{"formula": "AuClCs2I2Rb2", "sg": "P2/m", "xc": "DFT-PBEsol", "one-third of the trace of the high-frequency dielectric tensor": 3.029, "direction-averaged n(0)": 1.740}
{"formula": "zirconium monosulfide", "sg": "P4/nmm", "case": "+1% biaxial strain in the (001) plane", "xc": "hybrid DFT (HSE06)", "mean atomic volume [Å3/atom]": 18, "expt.": "unstrained ZrS (P4/nmm): volume 19.88 Å³/atom (diffraction)"}